Simulation summary

| Formula | Space group | Case | Functional | Remark | Result | lab value |
|---|---|---|---|---|---|---|
| HfO₂ | P4₂/nmc | (100) surface, 8.9 Å thick | r2SCAN | - | calculated Eg (direct) 3.835 eV | bulk HfO2 (phase not stated): smallest direct gap = 5.9 eV |
| In₃Al₂ScY₂N₈ | Cmm2 | - | r2SCAN | - | formation energy from the elements -0.9 eV atom⁻¹ | - |
| L12-ordered CuAu₃ | - | neutral missing copper atom, 32-atom simulation cell | r2SCAN | - | mean outward NN displacement Δr around the defect -0.014 Å; maximum displacement of a host atom from its unrelaxed position 0.014 Å | - |
| cubic diamond (C) | - | fluorine on a lattice site, substitution level 1/32 | PBEsol | - | cell length a 3.597 Å; mean distance between the dopant and its 4 nearest neighbours 1.863 Å; volume change per atom 3.749 % | - |
| NiS | P3̄m1 | chlorine-for-sulfur substitution, substitution level 1/18 | vdW-DF-cx | - | density of states within about 0.4 eV of the Fermi energy 0.787 states/eV per atom | - |
| SnPbSeTe | R3m | (112̄0) surface, 8.8 Å thick | r2SCAN | - | electron affinity χ 3.6 eV | - |
| ordered In₀.₅Ga₀.₅Se | P6₃mc | two-dimensional crystal, 2 layers thick | HSE06@PBE | doubtful | electron affinity χ 4.1 eV | - |
| Ti₃Zr₃Pb₆O₁₇Cl | Cm | - | HSE06 | doubtful | max. atomic spin moment ms 0.001 μ_B | - |
| ReMoS₄ | Pm | - | rev-vdW-DF2 | - | formation energy from the elements -0.7 eV atom⁻¹ | - |
| TiPS₃ | R3̄ | - | PBE+D3(BJ) | - | atomic volume 18 Å³ per atom | - |
| AlGa₂P₂Sb | Imm2 | neutral native phosphorus interstitial, biaxial ε∥ = -2.25% on (001) ≡ {001}_tet, 30 atoms/cell, μi from the pure elements | r2SCAN+SOC | doubtful: it includes the strain energy of another functional's geometry | energy of formation 2.9 eV | - |
| rock salt LiCl | - | - | PBE | - | atomic volume 17 Å³ per atom | volume = 17.00 Å³/atom (diffraction) |